LDA predicts that H4PbNCl3 in R3, No. 146 has a hole eff. mass (directional harmonic avg.) of 0.423 mₑ.
r2SCAN predicts that NbWGe2Si2 in C2/m, No. 12 (+1.6% (001) biaxial strain, out-of-plane dimension fixed) has a density of states within about 0.2 eV of the Fermi energy of 0.244 states/eV per atom, a ΔE vs. the undeformed cell of 10.29 meV/atom and an average in-plane normal stress (+ tensile, − compressive) of 6.936 GPa.
PBEsol predicts that AgAl3Bi2Se2 in P-4m2, No. 115 has a formation enthalpy of -0.16 eV/atom.
r2SCAN gives ZrSSe in P63mc, No. 186 a hole eff. mass (directional harmonic avg.) of 0.361 mₑ.
r2SCAN gives Ge2TeS3 in C2, No. 5 (uniaxial strain ε = -1% along [010]) (remark: doubtful) a hole eff. mass (directional harmonic avg.) of 1.421 mₑ.
HSE06 predicts that Nb3PtO8 in Cm, No. 8 (remark: doubtful: it includes the strain energy of another functional's geometry) has a formation enthalpy of -2.16 eV/atom.
HSE06 gives CuGaSnSe4 in I-4, No. 82 ((001)-plane biaxial strain: -2%) a unit cell dimension a of 5.543 Å, a c-axis length of 11.32 Å, a calculated density of 5.421 g/cc, a nearest-neighbor distance averaged over all atoms of 2.441 Å, a minimum distance from Cu to its nearest neighbors of 2.440 Å and a longest Cu–neighbour distance in the first coordination sphere of 2.440 Å. Measurements on unstrained CuGaSnSe4 (tetragonal) find a density of 5.49 g/cm³ (directly measured).
GW (G0W0@r²SCAN) gives C4H4TlI3N2 in P-1, No. 2 (uniaxial strain ε = -0.75% along [010]) a computed minimum vertical band gap of 3.956 eV.
vdW-DF-cx predicts that W2MnPtNi2 in P4mm (remark: not the ground state; doubtful: it includes the strain energy of another functional's geometry) has a formation enthalpy of 0.00 eV/atom.
PET-OMat-S (machine-learned potential) gives HfNiSi3 in Cmmm, No. 65 a formation enthalpy of -0.54 eV/atom.
WC gives MnRuSi4 in P4/mmm, No. 123 (fixed MnFeSi4 cell) a density of states within about 0.2 eV of the Fermi energy of 0.463 states/eV per atom.
LDA gives Mg5Ag6Pb in Immm, No. 71 (remark: doubtful: it includes the strain energy of another functional's geometry) a formation enthalpy of -0.19 eV/atom.
r²SCAN+D3(BJ) gives InBi4Se7 in P-3m1 a volume per atom of 28.3 Å^3/atom.
r²SCAN+rVV10 gives Ru4RhNi in P3m1, No. 156 a computed band gap E_g of 0.00 eV.
r2SCAN predicts that Hf5Mn3 in P4/mmm, No. 123 has a density of states within about 0.2 eV of the Fermi energy of 1.043 states/eV per atom.
mBEEF predicts that FeSnPb in Ima2, No. 46 (remark: doubtful: it includes the strain energy of another functional's geometry) has a formation enthalpy of 0.16 eV/atom.
rev-vdW-DF2 predicts that TaCo2Ni in I-4m2, No. 119 has a net spin moment of 0.38 μB/atom.
r2SCAN predicts that Ti2MnPt2CuAl2 in P-4m2, No. 115 has a density of states within about 0.2 eV of the Fermi energy of 0.276 states/eV per atom, a modulus of rigidity (Hill average) of 85.79 GPa, a VRH-averaged elastic modulus E of 224.2 GPa, a single-crystal elastic constant C11 of 330.8 GPa, a single-crystal elastic constant C12 of 92.14 GPa and a single-crystal elastic constant C13 of 158.5 GPa.
PBEsol predicts that rock-salt TlCl ((110)-plane biaxial strain: +1%) has a computed band gap E_g of 2.09 eV. In experiments on unstrained TlCl (Pm-3m), the band gap is 3.2 eV (single crystal, luminescence excitation spectra).
PET-OMat-S (machine-learned potential) predicts that Co3C in R-3c, No. 167 has a lowest zone-center optical phonon frequency (negative if imaginary) of 119.6 cm-1.
PET-OMat-S (machine-learned potential) gives Pt2Pb3Se3Te2 in R-3m (remark: without LO-TO splitting) a highest Γ-point phonon frequency of 161 cm-1.
r2SCAN gives HgS in P3m1, No. 156 a unit cell dimension a of 4.193 Å, a c-axis length of 27.38 Å, a calculated density of 7.413 g/cc and a nearest-neighbor distance averaged over all atoms of 2.566 Å. Experiment gives HgS (phase not stated) a density of 8.09 g/cm³.
PET-MAD-S 1.6 (machine-learned potential) predicts that BaAlInPo4 in I222, No. 23 has a volume per atom of 39.5 Å^3/atom.
PBE0+SOC predicts that Li2SiTeO6 in R3, No. 146 (remark: without LO-TO splitting) has a highest Γ-point phonon frequency of 758 cm-1.